| crystal | symmetry | case | functional | cell volume per atom [Å³/atom] | expt. |
|---|---|---|---|---|---|
| TiCoIr2 | P4mm, No. 99 | - | DFT (PBEsol) | 13.5 | - |
| B3 BeTe | - | at 2 gigapascals | PET-OMAD-S (machine-learned potential) | 21.4 | - |
| rutile-type IrO2 | - | +1.2% (001) biaxial strain | DFT (PBEsol) | 10.7 | unstrained IrO2 (P42/mnm): volume = 10.68 Å³/atom (diffraction) |
| HfZr2NbN4 | P-6m2, No. 187 | - | PET-MAD-S 1.6 (machine-learned potential) | 11.5 | - |
| C | R-3m, No. 166 | - | DFT-LDA | 8.8 | C (Fd-3m): volume = 5.67 Å³/atom (293 K, diffraction) |
| NaInO2 | R-3m, No. 166 | +2.4% (0001) biaxial strain | DFT-LDA | 12.4 | - |
| Ga2InN3 | I-4m2 | - | DFT (PBEsol) | 12.7 | - |
| zinc-blende GaAs | - | +4.5% (001) biaxial strain | LAK | 25.1 | unstrained GaAs (F-43m): volume = 22.59 Å³/atom (diffraction) |